ZrAl3 (I4/mmm), (101) surface, outer planes as cut: Al/Al/Al/Al at depths of 0.0/0.5/1.0/1.5 Å, number 2 by rising energy of 2 such terminations, which differ deeper down, axes: 4.0 × 4.0 × 17.3 Å
functional: RPBE//rev-vdW-DF2
remark: not checked against measurements
work function: 4.00 eV
experiment: ZrAl3 (phase not stated): work function = 3.31 eV (1400 K, approximate)

Mo(110) under 3% of biaxial compression
functional: r2SCAN+rVV10
work function: 4.89 eV

Rh2Si (011) (Pnma), outer planes as cut: Si2/Si2/Rh2/Rh2 at depths of 0.0/1.0/1.1/2.1 Å, axes: 5.5 × 3.9 × 7.4 Å
functional: optB88-vdW//rev-vdW-DF2
remark: not checked against measurements
work function: 4.92 eV

Ir(111) with a quarter monolayer of C
functional: RPBE
remark: the added element's arrangement is assumed
work function: 5.51 eV

copper (Cu) (Fm-3m), (112) surface, non-reconstructed, misoriented from the (111) plane
functional: RPBE on rescaled PBEsol geometries
remark: not checked against measurements
work function: 4.33 eV
experiment: work function = 4.53 eV (single crystal, (112) face, photoelectric yield)

titanium monosilicide (TiSi) (Pnma), (001) surface, outer planes as cut: Ti/Si/Si/Ti at depths of 0.0/0.1/1.1/1.2 Å, axes: 6.5 × 3.6 × 5.0 Å
functional: rev-vdW-DF2
remark: not checked against measurements
work function: 4.21 eV

cobalt metal (Co) (P63/mmc), (01-16) surface, non-reconstructed, misoriented from the (0001) plane
functional: GGA-PBEsol
remark: not checked against measurements
work function: 4.67 eV
experiment: Co (phase not stated): work function = 5 eV (clean surface in vacuum)

PdAl (P213), (201) surface, outer planes as cut: Al/Pd/Pd/Pd at depths of 0.0/0.2/0.4/0.8 Å
functional: RPBE//rev-vdW-DF2
remark: not checked against measurements
work function: 4.27 eV

one-atom-thick Pd film lattice-matched to W(110)
functional: GGA-PBEsol
remark: the added element's arrangement is assumed
work function: 4.53 eV

elemental ruthenium (Ru) (P63/mmc), (40-41) surface, non-reconstructed, misoriented from (10-10), terraces capped by a narrowly spaced plane pair, second most energetically favorable edge termination at the PBEsol level, its lowest-coordination site being Ru with 6 nearest neighbors
functional: LDA on rescaled PBEsol geometries
remark: not checked against measurements
work function: 4.90 eV
experiment: Ru (hcp, P63/mmc): work function = 4.52 eV (photoelectric)

moly disilicide (MoSi2), (2 1 -1) face, C11b structure, unreconstructed, vicinal to (110), second lowest-energy edge termination in PBEsol at midway chemical potentials, whose least coordinated atom is Si with 5 neighbours, with 1 more Si atom per period than the crystal and its terraces would have
functional: GGA-PBEsol
remark: not checked against measurements
work function: 5.03 eV

RhSi (Pnma), (102) surface, outer planes as cut: Si/Rh/Si/RhSi at depths of 0.0/0.3/0.4/0.8 Å, axes: 5.6 × 3.1 × 6.4 Å
functional: RPBE//rev-vdW-DF2
remark: not checked against measurements
work function: 4.61 eV